Simulation summary

Crystal & Space group & System & Functional & Remark & Volume [Å³ per atom] & lab value \\
\hline
TiTaNb2N4 & P3m1 & - & PET-MAD-S 1.6 (machine-learned potential) & - & 10.4 & - \\
LaLuSc2O6 & I-42m & - & PBEsol & - & 12.4 & - \\
Fe2PtPd & Cmmm & pressurized to 2 GPa & EAM (force field) & - & 12.8 & - \\
Zr2Ag & Cmcm & - & EAM (force field) & doubtful: it relaxed to a cell whose proportions differ from the given one's by over 8% & 21.4 & Zr2Ag (I4/mmm): volume = 21.08 Å³/atom (diffraction) \\
Ta2VN3 & P-6 & - & PBE & - & 10.8 & - \\
β-H2NiO2 & - & - & vdW-DF-C09 & - & 7.2 & volume = 7.80 Å³/atom (293 K, diffraction) \\
CsTlIF2 & Imm2 & - & PBEsol & - & 28.7 & - \\
GaInSiGeO7 & P1 & - & MACE-MPA-0 (machine-learned potential) & - & 11.9 & - \\
Ni4Cu5Sn3 & P3m1 & - & SevenNet-0 (machine-learned potential) & - & 13.7 & - \\
MgLa2TiO6 & P21/c & at 6 GPa & PBE & - & 12.0 & MgLa2TiO6 (P21/c) at ambient pressure: volume = 12.10 Å³/atom (diffraction) \\
cesium tetrachlorochromate(II) (Cs2CrCl4) & I4/mmm & - & LDA & - & 28.0 & - \\
NbSi4CGe4 & R3m & - & LDA & - & 18.9 & - \\
Ba2HgFeS4 & P4/mmm & biaxially strained by -0.5% in the (110) plane & PBEsol & - & 27.1 & - \\
gallium selenide (GaSe) & P6_3/mmc & - & PBE+D4 & - & 20.4 & GaSe (P-6m2): volume = 24.14 Å³/atom (diffraction) \\
lithium indium telluride (LiInTe2) & P-4m2 & - & revPBE & - & 35.0 & - \\
TaW7 & P2/m & -2.25% strain applied along the [001] axis & PET-OMat-S (machine-learned potential) & - & 16.2 & - \\
Ga2AlP2As & P3m1 & pressurized to 4 GPa & SCAN & - & 20.4 & - \\
Mn2MgF6 & P-3m1 & - & PBE & not the ground state & 11.4 & - \\
fcc tin & - & - & revTPSS & - & 26.1 & Sn (I41/amd): volume = 27.06 Å³/atom (298 K, diffraction) \\
NbW & P2_1/m & pressurized to 12 GPa & PET-MAD-S 1.6 (machine-learned potential) & - & 15.9 & - \\
Ta4Co7Cu & C2/m & biaxially strained by +1% in the (100) plane & SCAN & - & 12.4 & - \\
tetragonal PbTiO3 & P4mm & -3.6% biaxial strain in the (110) plane & PET-MAD-S 1.6 (machine-learned potential) & doubtful: it relaxed to a cell whose proportions differ from the given one's by over 8% & 12.4 & unstrained PbTiO3 (P4mm): volume = 12.62 Å³/atom (298 K, diffraction) \\
LiMnPO4 & I-4 & - & MACE-MPA-0 (machine-learned potential) & - & 13.2 & LiMnPO4 (Pnma): volume = 10.81 Å³/atom (diffraction) \\
L11 NiCu & - & - & SevenNet-l3i5 (machine-learned potential) & - & 11.2 & - \\
defect chalcopyrite cadmium gallium selenide & - & - & PET-OMat-S (machine-learned potential) & - & 27.1 & volume = 25.28 Å³/atom (diffraction) \\
GaAl3N4 & P-4m2 & - & MACE-MPA-0+D3(BJ) (machine-learned potential) & - & 10.7 & - \\
polar orthorhombic zirconia & - & biaxially strained by -1.2% in the (100) plane & PBE & - & 11.4 & unstrained ZrO2 (Pca21): volume = 11.28 Å³/atom (diffraction) \\
A15 Mo3Si & Pm-3n & - & MACE-MPA-0 (machine-learned potential) & - & 14.9 & volume = 14.64 Å³/atom (diffraction) \\
CuZnO2 & P-4m2 & - & r²SCAN & - & 11.5 & - \\
K2LiTe3 & Cmcm & - & PET-OMat-S (machine-learned potential) & - & 36.5 & - \\
MnCoPdNi & Pmm2 & -2% biaxial strain in the (001) plane & PBE & - & 12.5 & - \\
Al3SbAs2 & P3m1 & biaxially strained by -1.5% in the (0001) plane & PBEsol+D3 & - & 24.0 & - \\